{"formula": "trigonal GeSi4C", "sg": "P3m1", "case": "Sb_Ge, 1 out of 4", "xc": "r2SCAN", "lattice parameter a [Å]": 3.706, "lattice parameter c [Å]": 8.995, "average distance from the dopant site to its 4 nearest neighbors [Å]": 2.429, "atomic volume change ΔΩ/Ω0 [%]": 2.536}
{"formula": "monoclinic Sc3AlN4", "sg": "C2/m", "xc": "PBE", "Sc–neighbour distance averaged over the 6 closest atoms [Å]": 2.229}
{"formula": "Ta6SnSb", "sg": "Pm-3", "xc": "PBE", "calculated VBM–CBM gap [eV]": 0.00}
{"formula": "rhombohedral MgCdSn2O6", "sg": "R3", "case": "In_Sn (site 1 of 2), 1 out of 8", "xc": "vdW-DF-cx", "net spin magnetic moment per cell [Bohr magnetons]": 0.987, "maximum local spin moment [Bohr magnetons]": 0.099}
{"formula": "rutile VO2", "sg": "P4_2/mnm", "case": "(100) face, 9.2 Å thick", "xc": "PBEsol", "calculated VBM–CBM gap [eV]": 0.00, "lab value": "bulk VO2 (monoclinic): band gap 0.7 eV (semiconducting phase below 67 C)"}
{"formula": "Hg2MgSeTe2", "sg": "I-4m2", "case": "(100) surface, 4.6 Å film", "xc": "PET-OMAD-S (machine-learned potential)", "surface energy per unit area [J/m^2]": 0.20}
{"formula": "tetragonal MgZnO2", "sg": "I4_1/amd", "xc": "HSE06@PBE", "calculated direct band gap [eV]": 4.387, "lab value": "MgZnO2 (alloy, P63mc): band gap 4.5 eV (film)"}
{"formula": "tetragonal RhTaO4", "sg": "I4_1md", "case": "(110) face, 4.7 Å thick", "xc": "BLYP", "calculated direct band gap [eV]": 1.101}
{"formula": "In2GaAlAs3P", "sg": "Cm", "xc": "PBEsol", "mass density [g/cc]": 4.906, "mean nearest-neighbor separation [Å]": 2.453, "lattice parameter a [Å]": 13.64, "b-axis lattice constant [Å]": 4.118, "lattice parameter c [Å]": 7.122, "β (conventional cell) [°]": 99.89}
{"formula": "GeSi2O6", "sg": "C2", "xc": "PBE", "calculated widest gap in the density of states around EF [eV]": 4.566, "calculated energy gap between occupied and unoccupied states [eV]": 4.566}
{"formula": "monoclinic TiSn3S4Se4", "sg": "C2/m", "xc": "PET-OMAD-S (machine-learned potential)", "enthalpy of formation [eV/atom]": -0.57}
{"formula": "WZ InP", "case": "(10-10) face, 7.2 Å thick", "xc": "PBE", "surface energy per unit area [J/m^2]": 0.50, "lab value": "InP (F-43m): surface energy 0.86 J/m² (single crystal, (110) face, indentation bend fracture)"}
{"formula": "orthorhombic ZrTiSi4", "sg": "Pmmn", "case": "(010) face, 7.2 Å thick", "xc": "LDA", "mean nearest-neighbor separation [Å]": 2.471, "distance between the top and bottom atomic planes of the slab [Å]": 5.843, "minimum interatomic distance [Å]": 2.346}
{"formula": "alpha-GeTe", "sg": "R3m", "case": "(11-20) face, 6.3 Å thick", "xc": "HSEsol", "EA [eV]": 4.36, "lab value": "GeTe (R3m): electron affinity 4.2 eV (2e+20 carriers per cm³, from Al-Al2O3-GeTe junction, tunnelling)"}
{"formula": "rhombohedral Al2SeS", "sg": "R3m", "case": "two-dimensional crystal, 3L", "xc": "HSE03", "calculated VBM–CBM gap [eV]": 2.06}
{"formula": "SrTiO3", "sg": "R3m", "xc": "MACE-MPA-0 (machine-learned potential)", "cell volume per atom [Å^3/atom]": 12.4, "lab value": "SrTiO3 (Pm-3m): volume 11.85 Å³/atom (diffraction)"}
{"formula": "trigonal VSe2", "sg": "P-3m1", "xc": "PBE+D3(BJ)", "remark": "not the ground state", "cell volume per atom [Å^3/atom]": 18.8}
{"formula": "CdHgI4", "sg": "P-4m2", "case": "neutral Hg-on-Cd antisite, 24-atom cell", "xc": "HSE06@PBE", "calculated widest gap in the density of states around EF [eV]": 2.228, "calculated energy gap between occupied and unoccupied states [eV]": 2.228}
{"formula": "trigonal TaW3S4Se4", "sg": "P3m1", "case": "neutral O_i, calculated in a cell of 36 atoms", "xc": "PBE+D3(BJ)", "average DOS within approximately ±0.4 eV of the Fermi level [states/eV per atom]": 0.196}
{"formula": "trigonal SrMg2Sb2", "sg": "P-3m1", "xc": "PBEsol", "calculated widest gap in the density of states around EF [eV]": 0.860, "calculated energy gap between occupied and unoccupied states [eV]": 0.860}
{"formula": "C15 CaIr2", "case": "neutral B_i, calculated in a cell of 24 atoms", "xc": "RPBE", "average DOS within approximately ±0.4 eV of the Fermi level [states/eV per atom]": 0.731}
{"formula": "cubic Ag3Pd", "sg": "Pm-3m", "xc": "PET-MAD-S 1.6 (machine-learned potential)", "Debye temperature (elastic) [K]": 222.8}
{"formula": "NiSi2", "sg": "Fm-3m", "case": "neutral Si vacancy, 24-atom cell, Ni-rich", "xc": "SevenNet-l3i5 (machine-learned potential)", "defect formation enthalpy ΔHf [eV]": -0.14}
{"formula": "orthorhombic NaAs", "sg": "P2_12_12_1", "xc": "HSE03", "calculated VBM–CBM gap [eV]": 1.01}